Crystal, Space group, System, measured, Theory, Result
KTlTe5, Cm, -, -, M06-SX, calculated widest DOS gap near the Fermi level EF 0.786 eV; calculated E_LUMO − E_HOMO 0.786 eV
double perovskite Ba2YSbO6, Fm-3m, "Ti substituting for Y, 1 in 4", -, HSE06 hybrid DFT, calculated widest DOS gap near the Fermi level EF 2.800 eV; calculated E_LUMO − E_HOMO 2.800 eV; net spin magnetisation per cell 1 Bohr magnetons; largest local magnetic moment (spin contribution) 0.806 Bohr magnetons
strontium titanium oxide (SrTiO3), "Imma, #74", -, "SrTiO3 (perovskite): band gap 3.2 eV (indirect, approximate)", HSE06 hybrid DFT, calculated widest DOS gap near the Fermi level EF 3.367 eV; calculated E_LUMO − E_HOMO 3.367 eV
strontium yttrium tantalum oxide (Sr2YTaO6), "P21/c, #14", "Hf at the Ta position (Hf_Ta), 1 of 4 replaced", "undoped Sr2YTaO6 (P21/c): optical gap 4.7 eV (at room temperature, from the onset of optical absorption)", HSE06 hybrid DFT, calculated widest DOS gap near the Fermi level EF 4.845 eV; calculated E_LUMO − E_HOMO 0.483 eV; net spin magnetisation per cell 1 Bohr magnetons; largest local magnetic moment (spin contribution) 0.245 Bohr magnetons